Compound & Symmetry & Case & Method & Remark & Result & measured \\
\hline
WMoS$_{2}$Se$_{2}$ & Pm & biaxial ε$_{∥}$ = -1.5%, (001) plane & GFN1-xTB (tight binding) & doubtful: it relaxed to a cell whose proportions differ from the given one's by over 8% & lowest zone-center optical phonon frequency (negative if imaginary) 107.0 cm-1 & - \\
Ba$_{2}$SnTiO$_{6}$ & P4/mmm & uniaxial [100] strain of +1% & GW (G0W0 from PBE) & - & calculated smallest direct gap 3.519 eV & - \\
AuHO2 & - & sheet, +0.75% uniaxial strain along a shortest lattice vector & PBE0@PBE & doubtful & ionization energy 8.0 eV & - \\
K$_{2}$AuYCl$_{6}$ & Fm$\bar{3}$m & at the lattice parameters of K$_{2}$AuSbCl$_{6}$ & PBEsol & - & hole conductivity effective mass (directional harmonic mean) 0.735 m_0 & - \\
rock-salt AgCl & - & +2.4% biaxial strain parallel to (111), zero out-of-plane strain & PBEsol & - & lowest zone-center optical phonon frequency (negative if imaginary) 89.95 cm-1 & - \\
Cr$_{5}$Te$_{8}$ & P$\bar{3}$m1 & under an applied pressure of 2 GPa & LDA & - & magnetic moment per atom 1.0 μB/atom & CrTe1.6 (alloy, C2/m) at ambient pressure: saturation moment per atom = 0.9231 μB (saturation magnetization) \\
Ga$_{2}$AlSb$_{3}$ & P3m1 & biaxial ε$_{∥}$ = -1.6%, (0001) plane & PET-OMAD-S (machine-learned potential) & - & average volume per atom 28 Å³ per atom & - \\
In$_{2}$CeAs$_{2}$ & P$\bar{3}$m1 & - & PET-OMat-S (machine-learned potential) & - & lowest zone-center optical phonon frequency (negative if imaginary) 61.23 cm-1 & - \\
GaAlO$_{3}$ & Cm & biaxial ε$_{∥}$ = +2%, (100) plane & PBE & - & lattice parameter along the a axis 11.96 angstrom; unit-cell parameter b 3.072 angstrom; unit-cell edge length c 5.909 angstrom; crystallographic density D$_{x}$ 4.577 g/cm³; average distance from each atom to its closest neighbor 1.853 angstrom; minimum distance from O to its nearest neighbors 1.805 angstrom & - \\
PbHg$_{6}$Te$_{7}$ & R3m & - & MACE-MPA-0 (machine-learned potential) & without LO-TO splitting & highest Γ-point phonon frequency 126 cm-1 & - \\
VSe$_{2}$ & P$\bar{3}$m1 & - & r²SCAN+rVV10 & - & magnetic moment per atom 0.3 μB/atom & - \\
Ga3PAsSb & Cm & - & PET-OMat-S (machine-learned potential) & - & average volume per atom 25 Å³ per atom & - \\
AuAgZn6 & R-3m & at 2.5 GPa & PET-OMat-S (machine-learned potential) & - & average volume per atom 15 Å³ per atom & - \\
BiPN$_{2}$F$_{2}$ & - & freestanding sheet & PBEsol & - & average distance from each atom to its closest neighbor 1.682 angstrom; z$_{max}$ − z$_{min}$ of the atomic positions 4.515 angstrom; mean distance between the phosphorus site and the 4 closest atoms 1.589 angstrom & - \\
Ni$_{3}$CuSn$_{2}$ & P$\bar{6}$m2 & - & MACE-MPA-0 (machine-learned potential) & - & average volume per atom 14 Å³ per atom & - \\
Ba2TiVS6 & P-3m1 & +1.5% uniaxial strain along [11-20] & PET-OMAD-S (machine-learned potential) & - & energy difference ΔE with respect to the unstrained lattice 1.007 meV/atom; σ (uniaxial, tension positive) 0.974 GPa & - \\
InGa4AlN6 & Cm & -2% biaxial strain in the (010) plane & PET-OMat-S (machine-learned potential) & - & energy difference ΔE with respect to the unstrained lattice 10.24 meV/atom; mean biaxial stress (tension positive) -6.810 GPa & - \\
NbMoS$_{2}$Se$_{2}$ & P3m1 & - & PBE+D3(BJ) & - & average volume per atom 19 Å³ per atom & - \\
CrWB$_{2}$ & Amm2 & biaxial ε$_{∥}$ = +2.4%, (100) plane & PET-OMat-S (machine-learned potential) & - & energy difference ΔE with respect to the unstrained lattice 17.79 meV/atom; mean biaxial stress (tension positive) 12.34 GPa & - \\
AgNi$_{2}$Sn & Pmm2 & - & MACE-MPA-0 (machine-learned potential) & - & G$_{H}$ 32.72 GPa; Hill-averaged Young's modulus 89.87 GPa & - \\
TaMoSe$_{2}$Te$_{2}$ & P$\bar{6}$m2 & - & r2SCAN & - & average DOS within approximately ±0.2 eV of the Fermi level 0.545 states/eV per atom & - \\
Co$_{3}$Bi$_{2}$S$_{2}$ & C2/m & - & PBE & - & average volume per atom 18 Å³ per atom & - \\
RbFeTe$_{2}$ & C2/c & biaxial ε$_{∥}$ = -1.5%, (100) plane & PBE & - & maximum distance from Rb to its first-shell neighbors 3.954 angstrom; out-of-plane strain ε$_{⊥}$ for the (100) orientation 1.839 % & - \\
Mg$_{5}$Pb & R32 & - & PBE & - & average DOS within approximately ±0.2 eV of the Fermi level 0.435 states/eV per atom & - \\
antifluorite Mg$_{2}$Sn & Fm$\bar{3}$m & at the lattice parameters of Mg$_{2}$Pb & PBEsol & - & G$_{H}$ 25.89 GPa; Hill-averaged Young's modulus 62.95 GPa; elastic tensor component C$_{11}$ 66.98 GPa; elastic tensor component C$_{12}$ 21.83 GPa; elastic tensor component C$_{44}$ 28.38 GPa; polycrystalline Poisson's ratio ν (Hill average) 0.215 & unstrained Mg2Sn (Fm-3m): shear modulus = 34.2 GPa (single crystal, isotropic average of measured single-crystal elastic constants), C11 = 82.4 GPa (sound velocities), C12 = 20.8 GPa (sound velocities), C44 = 36.6 GPa (300 K) \\
RuCo2Pt3Ni2 & P4mm & - & RPBE & - & average volume per atom 13 Å³ per atom & - \\
wurtzite GaN & P63mc & +0.5% biaxial strain in the (0001) plane & PBE & - & energy difference ΔE with respect to the unstrained lattice 0.749 meV/atom; mean biaxial stress (tension positive) 1.973 GPa & - \\
Al$_{4}$HfZrC$_{5}$ & R3m & under an applied pressure of 4.5 GPa & LDA & - & average DOS within approximately ±0.4 eV of the Fermi level 0.158 states/eV per atom & - \\
rock-salt ScN & - & - & SevenNet-l3i5 (machine-learned potential) & - & bulk modulus B 199 GPa & bulk modulus = 221 GPa (powder, synchrotron XRD in a diamond anvil cell to 53.9 GPa) \\
LaBi$_{2}$O$_{4}$Cl & P4/mmm & at the lattice parameters of YBi$_{2}$O$_{4}$Cl & MACE-MPA-0 (machine-learned potential) & - & bulk modulus B 88 GPa & - \\
AgCuBr$_{2}$ & P3m1 & - & optB88-vdW & - & hole conductivity effective mass (directional harmonic mean) 0.692 m_0 & - \\
AlBNAs & R3m & - & PET-OMat-S (machine-learned potential) & without LO-TO splitting & highest Γ-point phonon frequency 833 cm-1 & - \\